Computed values

| Crystal | Space group | System | expt. | Theory | Remark | Maximum zone-center phonon frequency (no LO-TO splitting) [cm⁻¹] |
|---|---|---|---|---|---|---|
| ZnS | R3m, No. 160 | (0001) biaxial strain, ε∥ = +4.5%, ε⊥ = 0 | unstrained ZnS (F-43m): highest zone-centre phonon 277 cm⁻¹ (Raman scattering at room temperature) | Stillinger-Weber (force field) | without LO-TO splitting | 435 |
| MgInAlTe4 | I-4, No. 82 | uniaxially strained by -1% along [100] | - | GGA-PBEsol | without LO-TO splitting | 322 |
| RbLi2Bi | R3m, No. 160 | - | - | GGA-PBEsol | without LO-TO splitting | 367 |
| WPt2Cu | P4/mmm, No. 123 | under biaxial strain of +0.75% in the (100) plane | - | PET-OMAD-S (machine-learned potential) | without LO-TO splitting | 203 |
| Rh2Ni2Mg3In | Fmmm, No. 69 | under biaxial strain of +1.5% in the (100) plane | - | r²SCAN | without LO-TO splitting | 329 |
| CsAcSe2 | P6_3/mmc, No. 194 | under biaxial strain of +0.8% in the (11-20) plane | - | GGA-PBEsol | without LO-TO splitting | 163 |
| ordered AgGe0.5Sn0.5 | P4/mmm, No. 123 | - | - | MACE-MPA-0 (machine-learned potential) | without LO-TO splitting | 112 |
| InAl2PAs2 | I-4m2 | at 2 GPa | - | r²SCAN | without LO-TO splitting | 416 |